Simulation summary

With PBEsol, we obtain for Al3GaIn2N6 [Cm, no. 8] (under uniaxial strain of -2.4% in the [100] direction) a unit-cell parameter a of 11.72 Å, a b of 3.265 Å, a length of lattice vector c of 7.783 Å, a D_calc of 5.348 g/cm^3, a ⟨d_NN⟩ of 1.934 Å and a shortest N–neighbor distance in the first coordination shell of 1.887 Å.

With PET-OMAD-S (machine-learned potential), we obtain for N2SiZn [P3m1, no. 156] (under uniaxial strain of -1% in the [0001] direction) (remark: without LO-TO splitting) a maximum zone-center phonon frequency (no LO-TO splitting) of 1040 1/cm.

Experiment gives Cl3CsNi (P63/mmc) a volume of 25.93 Å³/atom (100 K, diffraction). With MACE-MPA-0+D3(BJ) (machine-learned potential), we obtain for Cl3CsNi [P63/mmc, no. 194] an atomic volume of 26.8 Å³ per atom.

With PBE+D3(BJ), we obtain for AsK6P [P-6m2, no. 187] a calculated energy band gap of 0.24 eV.

Calculations on HfNbN2 [P4/mmm] with WC+SOC yield an average DOS within approximately ±0.2 eV of the Fermi level of 0.424 states/eV per atom.

Calculations on MgSe2Zn [P3m1, no. 156] with PBE0@PBE yield a calculated minimum direct band gap of 3.218 eV.

Calculations on Pb6S5Se [C2/m, no. 12] with PET-OMat-S (machine-learned potential) yield a Voigt–Reuss–Hill shear modulus of 25.40 GPa, a Young's modulus E in the Hill approximation of 64.99 GPa, a Poisson's ratio from the Hill-averaged bulk and shear moduli of 0.279, a longitudinal wave speed c_L in a polycrystal of 3.339 km/s, an aggregate shear-wave velocity V_S of 1.847 km/s and a θ_D from the mean sound velocity of 202.9 K.

With PBEsol, we obtain for L12 AgPt3 (remark: without LO-TO splitting) a maximum zone-center phonon frequency (no LO-TO splitting) of 206 1/cm.

With PET-MAD-S 1.6 (machine-learned potential), we obtain for HfSe4Zr [P21/c, no. 14] an energy per atom referenced to the R-3m structure of -217.8 meV/atom.

Calculations on β-Sn [I41/amd] with SevenNet-l3i5 (machine-learned potential) yield an energy per atom referenced to the P63/mmc structure of 38.16 meV/atom.

With PBEsol, we obtain for In6LaLi [P4/mmm, no. 123] (remark: doubtful: the k-mesh, or the interpolation on it, may be too coarse; without LO-TO splitting) a maximum zone-center phonon frequency (no LO-TO splitting) of 220 1/cm.

With rev-vdW-DF2, we obtain for Ta2Si [Fm-3m] (remark: without LO-TO splitting) a maximum zone-center phonon frequency (no LO-TO splitting) of 359 1/cm.

With PET-OMat-S (machine-learned potential), we obtain for In3Ni3Sn2 [Pm, no. 6] an atomic volume of 19.5 Å³ per atom.

With r2SCAN, we obtain for PbBi2RuO6 [R32] (at 6 GPa) a direction-averaged hole mass m_h (harmonic mean) of 1.365 m_0 and a largest on-site spin moment of 1.413 μB.

Calculations on Pb2ZnF6 [I4/mmm] with rVV10 yield an atomic volume of 14.2 Å³ per atom.

Calculations on KLaMgMoO6 [F-43m, no. 216] with vdW-DF-cx yield an atomic volume of 12.3 Å³ per atom.